- intermetallic Au8Ag [I4/mmm, no. 139]: r2SCAN lattice constant a 8.722 Å, lattice constant c 4.141 Å, density 17.75 g/cm³, mean distance to the nearest neighbour 2.899 Å, shortest distance between two atoms 2.895 Å
- barium nickel oxide (Ba3NiO5) [I4/mcm, no. 140], substitutional nitrogen on the oxygen site (NO) (next to 6 Ba), 1 in 20: HSE06 (remark: doubtful: it includes the strain energy of another functional's geometry) substitution energy 4.40 eV
- intermetallic Ta3Ru [Fm-3m, no. 225]: r2SCAN+SOC density of states within about 0.2 eV of the Fermi level 0.552 states/eV per atom, mean Fermi velocity 5.131 10⁵ m/s
- intermetallic TaNbWCo9 [Amm2, no. 38], neutral tungsten-on-cobalt antisite (WCo) (next to 8 Co, 2 Nb, 1 Ta and 1 W), 24-atom cell: r2SCAN density of states within about 0.4 eV of the Fermi level 0.779 states/eV per atom
- hafnium telluride (Hf3Te2) [I4/mmm, no. 139], substitutional sulfur on the tellurium site (STe), 5.56% S: rVV10 density of states within about 0.4 eV of the Fermi level 0.612 states/eV per atom
- TiFeIrGa [F-43m]: HSE06 calculated widest gap near the Fermi level 1.345 eV, calculated gap between filled and empty levels 1.345 eV
- GdNi4In [F-43m]: PBEsol lattice constant a 6.965 Å, density 9.964 g/cm³, mean distance to the nearest neighbour 2.591 Å, mean distance from Ni to its 6 nearest neighbours 2.462 Å [lab value: a = 7.087 Å (295 K, powder X-ray diffraction)]
- IrPdNi2Si2 [P4mm], neutral Ni-on-Pd antisite, 24-atom cell: PBEsol density of states within about 0.4 eV of the Fermi level 0.401 states/eV per atom